Nb was studied in PET-MAD-S 1.6 (machine-learned potential), where its polycrystalline P-wave velocity equals 3.720 km s⁻¹, its shear sound speed (polycrystalline) equals 0.964 km s⁻¹ and its θ_D^el equals 124.4 K. As measured, Nb (Im-3m) has a longitudinal speed of sound of 4.92 km/s (polycrystal, 293 K), a transverse speed of sound of 2100 m/s (bcc) and a Debye temperature of 277 K (low-temperature limit).

CsB₂C₆ in #38 (+0.8% [010] uniaxial strain) was studied in PBE, where its mean atomic volume equals 15.7 Å^3/atom.

InGaN₂ in #156 (under 9 GPa) was studied in PBEsol, where its volumetric strain equals -5.087 %.

Within optB88-vdW, Rb₂ScAgBr₆ in #225 (+4.5% biaxial strain parallel to (111)) is found to have a m_e* of 0.54 m_0.

Within r2SCAN, Pd4GeSi in Pmmn is found to have a first-shell Pd bond distance (max.) of 2.903 angstrom.

TaSiC₂ in #186 (cell parameters taken from TiSiC₂) was studied in PBEsol, where its average DOS within approximately ±0.2 eV of the Fermi level equals 0.303 states/eV per atom.

In2AuBi in F-43m was studied in PBE, where its lowest optical-branch frequency at the BZ center (negative for an imaginary mode) equals 38.05 cm-1.

LaLuAl₂O₆ in #155 (+1% [0001] uniaxial strain) was studied in PBEsol, where its lattice parameter a equals 5.287 angstrom, its unit cell dimension c equals 12.95 angstrom, its ρ_calc equals 7.370 g/cm³, its mean nearest-neighbour distance equals 1.979 angstrom, its shortest Lu–neighbor distance in the first coordination shell equals 2.222 angstrom and its first-shell Lu bond distance (max.) equals 2.222 angstrom.

tetragonal WSi₂ was studied in PBEsol, where its shear sound speed (polycrystalline) equals 4.488 km s⁻¹ and its θ_D^el equals 618.8 K. As measured, it has a Debye temperature of 625 K (single crystal, from elastic constants, from pulse-echo elastic constants at room temperature).

A nanosheet of SnSe (cell parameters taken from PbSe) was studied in HSE06, where its calculated bandgap equals 1.39 eV.

In₄P₂AsSb in #160 was studied in PBE, where its E_f equals -0.17 eV/atom.

Within LAK, B2 RhAl in Pm-3m is found to have a mean atomic volume of 13.6 Å^3/atom.

Within GFN1-xTB (tight binding), SnSi₃ in #115 is found to have a stiffness matrix element C44 of 38.14 GPa.

Co₄Pt₂TiNiAl₈ in #44 (+2% biaxial strain parallel to (001)) was studied in PBE, where its lattice parameter a equals 6.692 angstrom, its unit cell dimension b equals 8.134 angstrom, its unit cell dimension c equals 7.882 angstrom, its ρ_calc equals 7.340 g/cm³, its mean nearest-neighbour distance equals 2.510 angstrom and its shortest Ni–neighbor distance in the first coordination shell equals 2.422 angstrom.

Within PET-OMAD-S (machine-learned potential), TaNbN in #129 is found to have an E_f of -0.86 eV/atom.

Within RPBE, Hg2SeTe in P3m1 is found to have a mean atomic volume of 35.5 Å^3/atom.

Within PBEsol, Hf₂GeO₃ in #187 is found to have a ρ_calc of 10.10 g/cm³, a mean nearest-neighbour distance of 2.263 angstrom, a lattice parameter a of 3.033 angstrom, a unit cell dimension c of 9.854 angstrom and an average distance from the Hf site to its 6 nearest neighbors of 2.207 angstrom.

Hf₃Zr in #25 (+1.2% biaxial strain parallel to (010)) was studied in PBEsol (remark: without LO-TO splitting), where its highest phonon wavenumber at q = 0 (without LO–TO splitting) equals 162 cm-1.

Within WC, InHgO in #67 (under 9 GPa) (remark: doubtful) is found to have a mean atomic volume of 16.9 Å^3/atom.

Ca3VO4 in Pm-3m was studied in PBEsol, where its mean atomic volume equals 12.4 Å^3/atom.

wurtzite CdO in #186 (+3% biaxial strain parallel to (11-20)) was studied in PBEsol, where its lattice parameter a equals 3.684 angstrom, its unit cell dimension c equals 5.856 angstrom, its ρ_calc equals 6.436 g/cm³, its mean nearest-neighbour distance equals 2.203 angstrom, its shortest Cd–neighbor distance in the first coordination shell equals 2.203 angstrom and its first-shell Cd bond distance (max.) equals 2.220 angstrom. Experiment gives unstrained CdO (rock-salt, Fm-3m) a density of 8.15 g/cm³.

In₃AlP₃Sb in #38 was studied in LDA, where its E_f equals -0.05 eV/atom.

Within GW (G0W0 from PBE), AlBN₂ in #156 is found to have a calculated lowest direct band-gap energy E_dir of 6.732 eV.

Within r2SCAN, HfZrVN₃ in #156 (remark: doubtful) is found to have a mean atomic volume of 10.8 Å^3/atom.

beta-Ge3N4 in P63/m (-1.5% biaxial strain in the (0001) plane) was studied in PBEsol, where its mean atomic volume equals 12.1 Å^3/atom.

Na₅CoSO₂ in #123 (-0.5% biaxial strain parallel to (001)) was studied in MACE-MPA-0 (machine-learned potential), where its lowest optical-branch frequency at the BZ center (negative for an imaginary mode) equals 76.87 cm-1.

zinc-blende CdTe in F-43m was studied in rSCAN (remark: without LO-TO splitting), where its highest phonon wavenumber at q = 0 (without LO–TO splitting) equals 136 cm-1. In the lab, it shows a highest zone-centre phonon of 141 cm⁻¹ (Raman scattering).

Within optB86b-vdW, NiAs-type MoN in #194 (under 2.5 GPa) is found to have a mean atomic volume of 9.9 Å^3/atom. When MoN (P63mc) at ambient pressure is measured, the volume is 10.01 Å³/atom (diffraction).

A nanosheet of TaTe₂ was studied in PBE, where its WF equals 4.44 eV.

Within PBEsol, Y₂CoTiO₆ in #225 (cell parameters taken from La₂CoTiO₆) is found to have a mean nearest-neighbour distance of 2.078 angstrom and an average distance from the Y site to its 12 nearest neighbors of 2.719 angstrom.

Within PBEsol, Ti₂Ni in #140 (cell parameters taken from Zr₂Ni) is found to have a calculated bandgap of 0.00 eV.

Sr₂HfSnO₆ in #83 was studied in PBEsol, where its E_f equals -2.93 eV/atom.